| Compound | Symmetry | Case | Theory | Remark | Result | measured |
|---|---|---|---|---|---|---|
| hexagonal MoSeTe | P63mc | - | LDA | - | hole effective mass (harmonic mean over directions) 1.018 mₑ | - |
| hexagonal Sc2ZrN2S2 | P-6m2 | - | PET-OMAD-S (machine-learned potential) | - | lowest q = 0 optical phonon frequency ν_opt (minus sign if imaginary) -90.46 cm⁻¹ | - |
| triclinic ordered In0.6Ga0.2Al0.2Sb | P1 | P1 ordered phase, 47% dissimilar pairs | PBE | - | mean atomic volume 33.9 Å^3/atom | - |
| orthorhombic Fe3Co3Pb2C2 | Pmmm | - | PBEsol | - | net spin moment 0.58 μ_B/atom | - |
| monoclinic LiNbSe3 | C2/m | - | PBEsol | - | mean atomic volume 21.1 Å^3/atom | - |
| rhombohedral GaAlNAs | R3m | - | r²SCAN+rVV10 | - | electronic DOS in a window of about ±0.2 eV centered on the Fermi energy 0.209 states/eV per atom | - |
| InSbSeTe2 | - | two-dimensional structure | PW91 | - | electron band mass 0.30 mₑ | - |
| demicheleite-(Cl) (BiSCl) | - | -3% [010] uniaxial strain | PBEsol+D3(BJ) | - | electron band mass 0.70 mₑ | - |
| orthorhombic Tl2PdFeF7 | Imma | - | PBE+U | - | E_f -2.13 eV/atom | - |
| Na6SbBi | P-6m2 | - | PBE | - | lowest q = 0 optical phonon frequency ν_opt (minus sign if imaginary) 38.63 cm⁻¹ | - |
| Cd3ZnSe4 | Pm | at 4 GPa | PBEsol | - | calculated E_g^dir 0.721 eV | - |
| hexagonal Li3P | P63/mmc | - | SevenNet-l3i5 (machine-learned potential) | - | E_f -0.71 eV/atom | - |
| Pb2SiGe3 | P3m1 | - | PET-OMat-S (machine-learned potential) | - | elastic stiffness coefficient c44 19.23 GPa; Poisson's ratio ν_H in the Hill approximation 0.284; v_L (polycrystal) 3.443 km s⁻¹; polycrystalline shear wave velocity 1.892 km s⁻¹; elastic Debye temperature θ_D 203.7 K | - |
| rhombohedral ordered Au3Ga0.5Al0.5H6 | R-3m | at 1 gigapascals | rev-vdW-DF2 | - | lattice parameter a 6.659 angstrom; unit-cell parameter c 20.53 angstrom; density ρ 8.155 g/cm³; mean nearest-neighbour (NN) spacing 1.855 angstrom; smallest first-neighbour distance of gallium 2.359 angstrom; maximum distance from Ga to its first-shell neighbors 2.601 angstrom | - |
| tetragonal MoAlN | P4/nmm | lattice parameters set to NbAlN values | PBE | - | mean nearest-neighbour (NN) spacing 2.329 angstrom; average of the 5 shortest interatomic distances from the Mo site 2.182 angstrom | - |
| tetragonal ordered Hf0.25Zr0.5Ti0.25O2 | I-42m | +1.5% [110] uniaxial strain, lateral dimensions fixed | r²SCAN | - | mean nearest-neighbour (NN) spacing 1.988 angstrom; smallest first-neighbour distance of titanium 1.853 angstrom; maximum distance from Ti to its first-shell neighbors 1.871 angstrom | - |
| trigonal ordered Mg0.25Cd0.25Zn0.5O | P3m1 | +1.5% equibiaxial strain in (0001) | PBEsol | - | mean atomic volume 13.1 Å^3/atom | - |
| klockmannite CuSe | P63/mmc | +2% [0001] uniaxial strain | r²SCAN | - | electronic DOS in a window of about ±0.4 eV centered on the Fermi energy 0.315 states/eV per atom | - |
| hexagonal ordered Hf0.5Zr0.5N | P-6m2 | +3% equibiaxial strain in (11-20) | PBE | - | calculated E_g 0.00 eV | - |
| trigonal ordered ZnS0.5Te0.5 | P3m1 | at 0.5 gigapascals | Stillinger-Weber (force field) | without LO-TO splitting | highest-frequency Γ mode without LO–TO splitting 421 cm⁻¹ | - |
| NiFe | Pm-3m | - | PBE | - | net spin moment 1.73 μ_B/atom | NiFe (alloy, Fm-3m): saturation moment per atom 1.64 μB (magnetic induction) |
| 211 MAX phase Zr2AlC | - | -3% equibiaxial strain in (0001) | r²SCAN | - | mean atomic volume 16.6 Å^3/atom | - |
| tetragonal Pb2HfSnO6 | P4/mmm | - | HSE06@PBE | - | calculated E_g^dir 3.624 eV | - |
| tetragonal Mo4PtNi3 | P4/mmm | - | PET-OMat-S (machine-learned potential) | - | mean atomic volume 13.7 Å^3/atom | - |